Calculated properties

At the r²SCAN+D3(BJ) level, MoP2 in C2/m (-3% biaxial strain in the (001) plane) shows a computed band-gap energy of 0.0 eV. Experiment gives unstrained MoP2 (orthorhombic Cmc21) a band gap of 0 eV (metallic, no gap).